Computed values

| formula | symmetry | theory | mean atomic volume [Å3/atom] | experiment |
|---|---|---|---|---|
| CsBeNbO<sub>4</sub> | F-43m, No. 216 | r2SCAN meta-GGA | 18 | - |
| Tl2ZnSe2S2 | C2 | vdW-DF-cx | 26 | - |
| NiAs-type NiBi | P6<sub>3</sub>/mmc, No. 194 | DFT (PBE) | 20 | - |
| AlSbO<sub>4</sub> | P2/c, No. 13 | HSE06 hybrid DFT | 10 | - |
| NbMoO<sub>5</sub>(OH) | Pc, No. 7 | r2SCAN meta-GGA | 12 | - |
| MgIrZn<sub>2</sub> | Fm-3m, No. 225 | r2SCAN meta-GGA | 14 | - |
| CaBeB | P-6m2, No. 187 | DFT (PBE) | 15 | - |
| CoBe | Pm-3m | DFT (PBEsol) | 8 | volume = 8.85 Å³/atom (diffraction) |
| Cs2CaGeBr6 | Fm-3m | r2SCAN+rVV10 | 35 | - |
| cubic YOF | F-43m, No. 216 | r2SCAN meta-GGA | 13 | YOF (R-3m): volume = 13.10 Å³/atom (diffraction) |
| Li<sub>2</sub>AlGe | F-43m, No. 216 | r2SCAN meta-GGA | 16 | - |
| LuRhPtSn | F-43m, No. 216 | r2SCAN meta-GGA | 18 | - |
| Cd3Se2Br2 | Pmc21 | r2SCAN+D4 | 31 | - |
| CsYbBr<sub>3</sub> | Pm-3m, No. 221 | r2SCAN+rVV10 | 36 | - |
| Li<sub>3</sub>FeF<sub>6</sub> | R3, No. 146 | PBE+U | 10 | - |
| Pd<sub>2</sub>In<sub>3</sub> | P-3m1, No. 164 | r2SCAN meta-GGA | 20 | - |
| KNa2CuO2 | I4mm | r2SCAN meta-GGA | 17 | - |
| Li2MgSnTe4 | Pc | r2SCAN+rVV10 | 33 | - |
| CaAl<sub>2</sub>Sb<sub>2</sub> | R-3m, No. 166 | r2SCAN+rVV10 | 28 | - |
| Au<sub>2</sub>HgTl<sub>2</sub>Bi | Fmm2, No. 42 | r2SCAN meta-GGA | 25 | - |
| CsSn(CO<sub>3</sub>)F | Cm, No. 8 | r2SCAN meta-GGA | 20 | - |
| CsPb<sub>3</sub>Sn<sub>2</sub> | P-3m1, No. 164 | r2SCAN+rVV10 | 35 | - |
| Lu<sub>2</sub>PtZn | Fm-3m, No. 225 | r2SCAN meta-GGA | 20 | - |
| Tl3SCl | Pnma | r2SCAN+rVV10 | 29 | - |